First-principles data

We ran PBEsol+DMFT at 600 K with a fixed double counting, paramagnetic on CoZr4S8 (space group Pm) (double counting: fixed, kelvin: 600) and found that its DMFT gap in the paramagnetic phase is 0.0 eV, its DMFT mass enhancement is 1.2, its DMFT-calculated electronic heat capacity coefficient per f.u. is 21.8 mJ/(mol K²), its largest dynamically screened local magnetic moment along a single axis in the paramagnetic phase (DMFT) is 1.8 Bohr magnetons and its largest equal-time local moment along one axis in DMFT is 1.97 Bohr magnetons. We ran hybrid DFT (HSE06) on As2BaBeLi2 (space group C2/m) and found that its theoretical band gap is 1.5 eV. We ran r²SCAN+rVV10 on silver(I) carbonate (Ag2CO3) (space group P2_1/m) and found that its theoretical density is 6.32 g cm⁻³, its energy relative to competing phases is -85 meV atom⁻¹ and its cohesive energy is 4.64 eV atom⁻¹. Experiment gives it a density of 6.077 g/cm³ (given as specific gravity). When ZrCu4Cd (space group F-43m) is calculated with the RPA on formation and cohesion (on PBEsol's orbitals), the cohesive energy in the random-phase approximation is 3.49 eV atom⁻¹. When K2Os2O9 (space group R-3) is calculated with DFT (r2SCAN), the theoretical density is 4.53 g cm⁻³, the energy relative to competing phases is 78 meV atom⁻¹ and the cohesive energy is 4.59 eV atom⁻¹. When PPaS (space group I4/mmm) is calculated with DFT (r2SCAN), the atomic volume is 19 Å³ per atom. When In2Pd3ZnZr2 (space group R3m) is calculated with DFT (r2SCAN), the atomic volume is 18 Å³ per atom. When IrLi (space group P-6m2) is calculated with DFT-PBE, the atomic volume is 14 Å³ per atom. In the lab, it shows a volume of 13.36 Å³/atom (diffraction). When Li7VF9 (space group Cm) is calculated with r²SCAN+U, the total magnetic moment per atom is 0.0 μB/atom. When Sr4Ni2Cr2O11 (space group C2/m) is calculated with DFT (r2SCAN), the theoretical density is 5.05 g cm⁻³, the energy relative to competing phases is 37 meV atom⁻¹ and the cohesive energy is 5.26 eV atom⁻¹. We ran DFT (r2SCAN) on BaLaO4Sc (space group Cmcm) and found that its theoretical band gap is 3.8 eV. When TlMnCl3 (space group Pnma) is calculated with r²SCAN+U+rVV10, the modulus of elasticity in shear is 14 GPa and the E-modulus is 39 GPa. When Ni2SnZr (space group Fm-3m) is calculated with DFT-PBE, the theoretical density is 8.63 g cm⁻³, the energy relative to competing phases is 51 meV atom⁻¹, the cohesive energy is 5.22 eV atom⁻¹ and the N(EF) is 0.55 per eV per atom. In experiments on it, the density is 8.82 g/cm³ (MnCu2Al type (Heusler), X-ray density, X-ray powder diffraction). We ran r²SCAN+rVV10 on zirconium diiodide (ZrI2) (space group R-3) and found that its total magnetic moment per atom is 0.1 μB/atom. When V2SnC MAX phase (space group P63/mmc) is calculated with DFT-PBE, the atomic volume is 14 Å³ per atom. When MnN5V4 (space group Cmcm) is calculated with DFT (r2SCAN), the atomic volume is 9 Å³ per atom. We ran r²SCAN+U on NaO6Ti2V (space group C2/m) (element: Na) and found that its voltage averaged over the extraction of all sodium is 2.26 V. When Bi2ClErO4 (space group P4/mmm) is calculated with r²SCAN+rVV10, the E_f is -2.3 eV atom⁻¹. When Cs3Zr2Cl9 (space group R-3) is calculated with r²SCAN+rVV10, the atomic volume is 29 Å³ per atom. We ran DFT (r2SCAN) on Li2MnO6Te (space group P-31c) and found that its atomic volume is 10 Å³ per atom. When O6SiSrTe (space group P-31c) is calculated with hybrid DFT (HSE06), the theoretical Eg^dir is 5.57 eV. We ran r²SCAN+rVV10 on H2HfO6P2 (space group P-3) and found that its theoretical density is 4.19 g cm⁻³, its energy relative to competing phases is -21 meV atom⁻¹ and its cohesive energy is 5.59 eV atom⁻¹. When AgAlEu2Sn2 (space group P3m1) is calculated with r²SCAN+rVV10, the atomic volume is 25 Å³ per atom. We ran r²SCAN+rVV10 on Ca(OH)2·2H2O (space group Cm) and found that its theoretical band gap is 5.4 eV.